Calculated properties

* PtNi3Si4 (Pm), biaxial ε_∥ = -1.5%, (100) plane: SCAN theoretical band gap 0.00 eV
* rock-salt barium sulfide (Fm-3m): GGA-PBE theoretical band gap 2.17 eV; vs expt.: band gap = 3.8 eV (rock salt, indirect)
* MgY2O4 (I4/mmm), at 2 GPa: HSE06@PBE theoretical band gap 4.81 eV
* β-NiGa, -3% biaxial strain in (110), no Poisson relaxation: vdW-DF2 theoretical band gap 0.00 eV
* B20 RuGe (P213): LDA (remark: doubtful: the gap is so narrow that the bands may be crossed or inverted) theoretical band gap 0.12 eV; vs expt.: band gap = 0.15 eV (B20 cubic, ceramic, electrical resistivity)
* KAgSnF6 (F-43m): GGA-PBE theoretical band gap 1.67 eV
* TaWN2 (Imm2): SCAN theoretical band gap 0.00 eV
* TaMo3Se8 (P-6m2), -0.8% biaxial strain in the (0001) plane: GGA-PBE theoretical band gap 0.00 eV
* ε-cobalt monosilicide, under 12 GPa pressure: rSCAN theoretical band gap 0.00 eV
* In2AlNSb2 (P3m1): GGA-PBEsol theoretical band gap 0.00 eV
* 3R-molybdenum disulfide: GW (G0W0 from PBE) theoretical band gap 1.21 eV
* tin dioxide (SnO2) (P42/nmc): GW (G0W0 from LDA) theoretical band gap 1.61 eV; vs expt.: SnO2 (P42/mnm): band gap = 3.5 eV (approximate)
* Mg2CdAsP (Pmm2), -2.4% axial strain in the [010] direction: GGA-PBEsol theoretical band gap 0.00 eV
* Ga4Te3Se (P3m1), +3% uniaxial strain along [0001], other dimensions held: HSE06@PBE theoretical band gap 1.09 eV
* lanthanum chloride (LaCl3) (P63/m), using the LaBr3 cell parameters: revPBE+D3 theoretical band gap 3.27 eV; vs expt.: LaCl3 (hexagonal, P63/m): band gap = 7.0 eV (single crystal, Ce-doped)
* TiNbCSi (R3m), under 10 GPa pressure: GGA-PBEsol theoretical band gap 0.00 eV